Simulation summary

Compound & Symmetry & Case & Method & Remark & Result & experiment \\
\hline
orthorhombic BAl4As4Sb & Imm2 & - & GGA-PBEsol & without LO-TO splitting & top zone-centre optical mode 552 cm-1 & - \\
hexagonal YFI2 & P6_3/mmc & ε_biax = +1.5% in the (11-20) plane & r2SCAN+D3(BJ) & - & E(ε) − E(0) 1.947 meV atom⁻¹; mean biaxial stress (tension positive) 0.704 GPa & - \\
tetragonal ordered In0.5Ga0.5BN2 & I-42m & +1.6% strain applied along the [001] axis & HSE & - & calculated VBM–CBM gap 3.16 eV & - \\
NiAs-type niobium(II) sulfide & P6_3/mmc & ε_biax = -1.5% in the (10-10) plane & r²SCAN & - & cell volume per atom 15.4 Å^3/atom & unstrained NbS (P63/mmc): volume 15.42 Å³/atom (diffraction) \\